First-principles data

When NbTaK2O6 (space group R3m) ((0001) biaxial strain, ε = +1.5%) is calculated with DFT-PBE, the electron band mass is 0.77 m_0. We ran DFT-PBEsol on ZnCd2N2 (space group I4/mmm) and found that its electronic density of states near the Fermi level (within about 0.2 eV) is 0.096 states/eV per atom. When ZnHg2S2Se (space group I-4m2) is calculated with DFT-PBEsol, the enthalpy of formation is -0.4 eV per atom. We ran DFT (r2SCAN) on HfSnO2S (space group P4/mmm) (at a pressure of 2 GPa) and found that its electron band mass is 0.14 m_0. We ran rVV10 on Pt2S3Se (space group P3m1) (in the unit cell of Zr2S3Se) and found that its lowest zone-center optical phonon frequency (negative if imaginary) is 19.49 cm⁻¹. When Hf2CN (space group R-3m) ((0001) biaxial strain, ε = -2%) is calculated with DFT-PBEsol (remark: doubtful), the energy relative to the unstrained structure is 17.62 meV per atom. When Sn3GeSi2N8 (space group Pm) is calculated with DFT (LDA), the theoretical smallest direct gap is 1.261 eV. We ran DFT (r2SCAN) on InScNAs (space group P3m1) and found that its enthalpy of formation is -0.8 eV per atom. We ran DFT (r2SCAN) on PtMn3C (space group P-4m2) and found that its cell volume per atom is 13 Å^3/atom. When GeZrO4 (space group P-4m2) (in the unit cell of HfZrO4) is calculated with HSE03, the theoretical smallest direct gap is 1.122 eV. We ran r²SCAN+rVV10+SOC on Ga3InSe4 (space group P3m1) and found that its cell volume per atom is 26 Å^3/atom. When BaCdF2Cl2 (space group R-3m) is calculated with SevenNet-l3i5 (machine-learned potential), the cell volume per atom is 26 Å^3/atom. In the lab, unstrained Mg (hex, P63/mmc) shows a density of 1.74 g/cm³. In the lab, unstrained Mg (hexagonal, P63/mmc) shows a = 3.203, c = 5.202 Å. When hcp Mg (space group P6_3/mmc) ((0001) biaxial strain, ε = -2%) is calculated with DFT-PBEsol, the lattice constant a is 3.124 Å, the unit cell dimension c is 5.167 Å, the ρ is 1.848 g/cm^3, the nearest-neighbor distance averaged over all atoms is 3.124 Å, the minimum distance from Mg to its nearest neighbors is 3.124 Å and the d_max from Mg to its first coordination shell is 3.151 Å. When InTi2C MAX phase ((11-20) biaxial strain, ε = -0.75%) is calculated with DFT-PBEsol, the strain perpendicular to the (11-20) plane is 0.339 %. We ran DFT-PBEsol on rock-salt TiN (space group Fm-3m) (+1.5% uniaxial strain along [111]) (remark: without LO-TO splitting) and found that its ω_max(Γ) is 530 cm⁻¹. We ran PBE+D2 on FeCl2 (space group C2/m) (in the unit cell of MnCl2) (remark: doubtful) and found that its electronic density of states near the Fermi level (within about 0.4 eV) is 0.954 states/eV per atom. We ran TPSS on NiCoLa2 (space group R3m) and found that its electronic density of states near the Fermi level (within about 0.2 eV) is 1.179 states/eV per atom. When TlAlH4 (space group C2/c) is calculated with WC (remark: doubtful: it includes the strain energy of another functional's geometry), the enthalpy of formation is 0.1 eV per atom. When a two-dimensional structure of TeO2 is calculated with HSE06@PBE, the valence band maximum below the vacuum level is 6.8 eV. When Sn3Ag12Sb (space group Pmm2) (uniaxial strain ε = -1.5% along [100]) is calculated with DFT (r2SCAN), the d_max from Ag to its first coordination shell is 3.145 Å and the mean lateral strain ε_lat is 0.583 %. When HgSnS2 (space group P-6m2) is calculated with hybrid DFT (HSE06), the theoretical smallest direct gap is 0.766 eV. When AlLuLa2O6 (space group C2/m) (uniaxial strain ε = -1.2% along [010]) is calculated with DFT (r2SCAN), the cell volume per atom is 13 Å^3/atom. We ran DFT-PBE on Lu (space group P6_3/mmc) (at a pressure of 2 GPa) and found that its electronic density of states near the Fermi level (within about 0.2 eV) is 1.589 states/eV per atom. When Si5GeN8 (space group Pm) ((100) biaxial strain, ε = -0.8%) is calculated with SevenNet-l3i5 (machine-learned potential), the cell volume per atom is 11 Å^3/atom. When SnZnPAs (space group I2_12_12_1) (uniaxial strain ε = -1.5% along [001]) is calculated with DFT-PBEsol, the cell volume per atom is 23 Å^3/atom. When GaIn5N6 (space group P3m1) ((0001) biaxial strain, ε = +1.5%) is calculated with PET-OMat-S (machine-learned potential), the energy relative to the unstrained structure is 5.184 meV per atom and the mean in-plane stress (negative in compression) is 3.484 GPa. We ran DFT-PBEsol on AlGaPAs (space group Pmm2) ((001) biaxial strain, ε = -0.5%) and found that its lattice constant a is 3.917 Å, its lattice parameter b is 3.918 Å, its unit cell dimension c is 16.73 Å, its ρ is 3.930 g/cm^3, its nearest-neighbor distance averaged over all atoms is 2.395 Å and its minimum distance from P to its nearest neighbors is 2.375 Å. We ran DFT (r2SCAN) on AlGaIn2O6 (space group Cm) ((100) in-plane biaxial strain of -3.6%, no out-of-plane cell relaxation) and found that its mean in-plane stress (negative in compression) is -14.71 GPa. We ran optB88-vdW on Hg8PdV3 (space group P4/mmm) (in the unit cell of V3PdZn8) (remark: doubtful: the average over energy may be far from the value at the Fermi level itself, and can even change the other way) and found that its electronic density of states near the Fermi level (within about 0.4 eV) is 0.681 states/eV per atom. We ran EAM (force field) on PtPd (space group P4/mmm) (in the unit cell of NiPt) and found that its bulk elastic modulus is 460 GPa. As measured, unstrained Sb2Se3 (Pnma) has a volume of 27.09 Å³/atom (diffraction). When Sb2Se3 (space group Pnma) (+1% biaxial strain in the (100) plane) is calculated with DFT (LDA), the cell volume per atom is 26 Å^3/atom. When ZrMoN2 (space group Pmma) is calculated with DFT (r2SCAN), the electronic density of states near the Fermi level (within about 0.4 eV) is 0.318 states/eV per atom.